DFT results

HISS predicts that La2CoRhO6 (R-3) (remark: doubtful: the cells may be in different spin or electronic states, so their differences needn't come from the stated change) has a maximum site-projected spin moment of 2.635 μB.
HSE12s gives Mo substituting for Hf in Hf2Zr3CrN6 (P-3m1) (1 in 6) a maximum site-projected spin moment of 2.543 μB.
HSE gives the (11-20) surface of Co3NiCu2 (P-6m2) (7.4 Å film) a maximum site-projected spin moment of 2.169 μB.
GGA-PBEsol predicts that a HNiOCl(11-20) slab (P63mc) (film thickness 5.0 Å) has a maximum site-projected spin moment of 1.554 μB.
When BaLa2MnS5 (I4/mcm) is measured, the ordered moment is 4.21 μB (for Mn, at 7 K, by neutron diffraction, on a powder). PBEsol+SOC gives BaLa2MnS5 (I4/mcm) (remark: not the ground state) a maximum site-projected spin moment of 3.889 μB and a maximum absolute local orbital moment of 0.007 μB.
r²SCAN predicts that ZnMnAsO (P4/nmm) has a maximum site-projected spin moment of 3.871 μB.
SOGGA11 predicts that Cs2V5O13 (I4mm) has a maximum site-projected spin moment of 0.665 μB.
LDA gives Mn2AgAuCu2Al2 (P-4m2) a maximum site-projected spin moment of 3.329 μB, a magnetocrystalline anisotropy energy (MAE, easy axis positive) of 0.012 meV atom⁻¹, an E_MCA/V (easy axis positive) of 0.134 MJ/m³ and an element-resolved orbital moment for the most magnetic element of 0.010 μB.
EV93 gives GdZnPO (R-3m) a maximum site-projected spin moment of 6.744 μB.
DD-RSH-CAM predicts that a neutral H vacancy in K2CdAsH (P21/m) (30-atom cell) (remark: doubtful: the result may have an error that comes from the set-up or the analysis) has a maximum site-projected spin moment of 0.076 μB.
r²SCAN predicts that MgH6Cu3O6Cl2 (P-3m1) has a maximum site-projected spin moment of 0.700 μB.
MVS gives a substitutional Cr impurity at the Ti site (Cr_Ti) (3-fold site) in ε-TiO (1/18 substitution) (remark: doubtful: differences from other cells or methods may come from unequal k-meshes, smearings or other settings) a maximum site-projected spin moment of 3.075 μB.
HSE predicts that a FeN4(110) slab (P-1) (film thickness 3.6 Å) has a maximum site-projected spin moment of 2.852 μB.
SOGGA gives the (010) surface of TiVO4 (Imm2) (7.5 Å film) a maximum site-projected spin moment of 1.014 μB.
r²SCAN predicts that KGdPdO3 (C2/m) has a maximum site-projected spin moment of 6.747 μB.
PBEsol+U predicts that the (010) surface of Ca2MnO4 (Pbam) (9.2 Å film) has a maximum site-projected spin moment of 3.195 μB.